First-principles data

Crystal & Symmetry & System & experimental value & Theory & Remark & Result \\
\hline
brucite-type H$_{2}$CdO$_{2}$ & - & -1.6% (0001) biaxial strain & - & PET-MAD-S 1.6+D3(BJ) (machine-learned potential) & - & energy relative to the unstrained structure 2.476 meV per atom; average of the two in-plane principal stresses (tension taken as positive) -2.580 GPa \\
LuBi$_{2}$O$_{4}$I & P4/mmm & - & - & DFT (PBEsol) & - & C33 87.53 GPa; C44 31.70 GPa; Poisson's ratio from the Hill-averaged bulk and shear moduli 0.260; longitudinal sound speed in the polycrystalline material 3.824 km/s; shear sound speed (polycrystalline) 2.178 km/s; elastic-constant Debye temperature T$_{D}$ 276.4 K \\
Hg$_{2}$ZnSe$_{3}$ & P3m1 & - & - & DFT (r2SCAN) & - & formation energy per atom -0.41 eV per atom \\
WVN$_{2}$ & P$\bar{6}$m2 & - & - & DFT (r2SCAN) & - & elastic-constant Debye temperature T$_{D}$ 709.7 K \\
tetragonal rutile stannic oxide & - & (001)-plane biaxial strain: -3%, cell clamped out of plane & unstrained SnO2 (P42/mnm): band gap 3.6 eV (bulk) & HSE06+D3(BJ) & - & calculated band gap E$_{g}$ 3.45 eV \\
antifluorite Mg2Sn & Fm-3m & -1.5% biaxial strain in the (001) plane & unstrained Mg2Sn (antifluorite, Fm-3m): highest zone-centre phonon 221 cm⁻¹ (ceramic, 300 K, Raman spectroscopy) & DFT (r2SCAN) & without LO-TO splitting & highest Γ-point phonon frequency 237 cm^-1 \\
CsCl-type MgPd & Pm-3m & - & - & DFT (r2SCAN) & - & bulk modulus K 104 GPa \\
AlB2-type scandium diboride & - & - & volume 10.08 Å³/atom (diffraction) & DFT (LDA) & - & V/N 9.6 Å³/atom \\
L12 LaTl$_{3}$ & Pm$\bar{3}$m & - & formation enthalpy -43.27 kcal/mol, or -0.4691 eV/atom (AuCu3 type, 298 K, DTA) & r2SCAN+rVV10 & doubtful: it includes the strain energy of another functional's geometry & formation energy per atom -0.45 eV per atom \\
chalcopyrite CuTlSe$_{2}$ & - & - & volume 24.81 Å³/atom (diffraction) & DFT (PBEsol) & - & V/N 25.2 Å³/atom \\
LaAgSb$_{2}$ & P4/nmm & at 2 GPa & - & DFT (LDA) & doubtful & density of states N(E) averaged over approximately E$_{F}$ ± 0.2 eV 0.261 states/eV per atom \\
wurtzite InN & P63mc & - & band gap 0.69 eV & r2SCAN0 & - & calculated band gap E$_{g}$ 1.62 eV \\